DFT results

formula  symmetry  system  functional  volume [Å3/atom]  observed
Al$_{4}$PAs$_{2}$Sb  Pmm2, orthorhombic  +1.6% uniaxial strain parallel to [100]  GFN1-xTB (tight binding)  22.4  -
Mg$_{2}$Zn$_{3}$O$_{5}$ (magnesium zinc oxide)  I-4m2, tetragonal  at 12 GPa  rigid-ion Morse (force field)  11.0  -
Sn$_{2}$Ba$_{2}$Se$_{3}$Te$_{3}$  P-6m2, hexagonal  -  MACE-MPA-0 (machine-learned potential)  33.5  -
InBi  F-43m  -  MACE-MPA-0 (machine-learned potential)  39.2  InBi (P4/nmm): volume = 29.88 Å³/atom (diffraction)
Ga$_{2}$AsSb  P3m1, trigonal  (0001)-plane biaxial strain: +3%  PET-OMAD-S (machine-learned potential)  26.8  -
Na$_{4}$AuCuP$_{2}$ (sodium gold copper phosphide)  C2/m, monoclinic  (100)-plane biaxial strain: -1.5%  SevenNet-0 (machine-learned potential)  20.5  -
ScZnTlC$_{2}$ (scandium zinc thallium carbide)  P-4m2, tetragonal  at 20 GPa  DFT (PBE)  14.1  -
Gd-Y-Ni compound GdYNi$_{7}$  R-3m, rhombohedral  -  PBE+U  14.2  -
Ca3Mn2O8  R-3m  -  PET-OMat-S (machine-learned potential)  12.8  -
rock-salt ZrN  Fm-3m  at 8 GPa  DFT (PBEsol)  11.4  ZrN (Fm-3m) at ambient pressure: volume = 11.99 Å³/atom (diffraction)
HfWN$_{2}$ (hafnium tungsten nitride)  P-6, hexagonal  -  r2SCAN meta-GGA  11.5  -
Sr$_{2}$TiRuO$_{6}$ (strontium titanium ruthenium oxide)  I4/m, tetragonal  (001)-plane biaxial strain: +1.2%  DFT (PBE)  12.4  -
MoFe$_{2}$B$_{4}$ (molybdenum iron boride)  Immm, orthorhombic  -  PET-OMat-S (machine-learned potential)  8.3  volume = 8.47 Å³/atom (diffraction)
Ti-W-Al compound Ti$_{3}$W$_{9}$Al$_{4}$  C2, monoclinic  -  MACE-MPA-0 (machine-learned potential)  15.6  -
Rb2N2O3Se2S  Pm  +1.6% biaxial strain in the (001) plane  DFT (PBEsol)  24.4  -
Ga$_{2}$Na$_{2}$Se$_{3}$Te  P3m1, trigonal  -  r2SCAN+D3(BJ)  28.1  -